How well do first-principles methods describe CaCu2S2 (P-3m1)?

Lattice constant c
- calculated, r²SCAN: 6.507 Å
- calculated, HSE06: 6.52 Å
- expt.: 6.523 Å (single crystal, single-crystal X-ray diffraction)

Lattice constant a
- calculated, HSE06: 3.933 Å
- calculated, r²SCAN: 3.894 Å
- expt.: 3.94 Å (single crystal, single-crystal X-ray diffraction)